trigonal barium disilicide by r2SCAN → volume per atom 26 Å³/atom [experimental value: volume = 25.20 Å³/atom (diffraction)]
Ca2 La1 Nb1 O6 in R3, no. 146, -2% equibiaxial strain in (0001) by GAM → average high-frequency dielectric constant 4.442, n∞ (orientational average) 2.107, refractive index difference ne − no -0.032
Sc2SSe2 in R-3m by LDA → volume per atom 21 Å³/atom
Hf6 Se3 Te1 in Amm2, no. 38 by LDA (remark: doubtful: it includes the strain energy of another functional's geometry) → mixing enthalpy with respect to I4/mmm Hf3Te2 and I4/mmm Hf3Se2 7.200 meV/atom
Al3 Ga2 N3 P2 in R3m, no. 160, external pressure of 5 GPa by HSE06 → volume per atom 14 Å³/atom
Nb3Sn2S5Se5 in P3m1 by HSE06+D3(BJ) → DOS within ~0.4 eV of EF 0.309 states/eV per atom
Ga2 N1 Sb1 in Pmc2_1, no. 26, external pressure of 6 GPa by HSEsol+SOC → volume per atom 17 Å³/atom
LuOI in P4/nmm, on the lattice of LaOI by r2SCAN+D3(BJ) → mean NN distance 2.673 angstrom, average nearest-neighbor distance at the 4-coordinate Lu site 2.268 angstrom
Nb1 W3 in Immm, no. 71, external pressure of 2 GPa by SevenNet-0 (machine-learned potential) (remark: without LO-TO splitting) → maximum zone-center phonon frequency (no LO-TO splitting) 189 cm⁻¹
InGa5Sb6 in R3, -2% biaxial strain in the (0001) plane by r2SCAN0 → calculated min. direct gap 1.496 eV
Cu2 La1 Sc1 in Fm-3m, no. 225 by LDA → volume per atom 20 Å³/atom
As1 P1 Te3 in Cm, no. 8 by optB86b-vdW → calculated band gap 0.2 eV